Task: estimate the DFT (r2SCAN) result for HfTaGaB₃ (No. 63).
Answer: mean atomic volume 11.2 Å^3/atom

Task: estimate the DFT (r2SCAN) result for CaLaAlO₄ (No. 107).
Answer: mean atomic volume 12.1 Å^3/atom

Task: estimate the r²SCAN+rVV10 result for monoclinic NiP₂.
Answer: mean atomic volume 14.5 Å^3/atom
In experiments on it, the volume is 14.59 Å³/atom (diffraction).

Task: estimate the DFT (r2SCAN) result for Ru(N2)2(CN)2 (Fmm2).
Answer: mean atomic volume 16.6 Å^3/atom

Q: What does DFT (r2SCAN) give for YOsIr (No. 74)?
A: The mean atomic volume is 17.9 Å^3/atom.

Task: estimate the DFT (r2SCAN) result for BaSnAs₂ (No. 122).
Answer: mean atomic volume 31.8 Å^3/atom

Task: estimate the DFT (r2SCAN) result for ScAs₅O₁₄ (No. 4).
Answer: mean atomic volume 14.2 Å^3/atom

Q: What does r²SCAN+rVV10 give for Pd₃Pb₃Bi₄ (No. 71) (without spin polarization)?
A: The mean atomic volume is 26.4 Å^3/atom.

Q: What does DFT (r2SCAN) give for CaSe₂O₅ (No. 15)?
A: The mean atomic volume is 16.0 Å^3/atom.
When CaSe2O5 (Pbca) is measured, the volume is 14.98 Å³/atom (diffraction).

Task: estimate the DFT (r2SCAN) result for tetragonal BaC2 (I4/mmm).
Answer: mean atomic volume 23.1 Å^3/atom

Q: What does r²SCAN+rVV10 give for NaSiO(OH)3 (P-31c)?
A: The mean atomic volume is 9.5 Å^3/atom.

Task: estimate the DFT (r2SCAN) result for HfPt₆Ag (No. 123).
Answer: mean atomic volume 15.9 Å^3/atom

Q: What does HSE06+D3 give for α-HgI₂ (No. 137)?
A: The mean atomic volume is 38.6 Å^3/atom.
As measured, it has a volume of 39.46 Å³/atom (diffraction).

Q: What does DFT (r2SCAN) give for SrTa₁₉Ru₁₀ (No. 123)?
A: The mean atomic volume is 16.9 Å^3/atom.

Task: estimate the DFT (r2SCAN) result for Hf₂BTe (No. 194).
Answer: mean atomic volume 18.7 Å^3/atom

Q: What does r²SCAN+D4 give for B3C26N3 (R3m)?
A: The mean atomic volume is 8.8 Å^3/atom.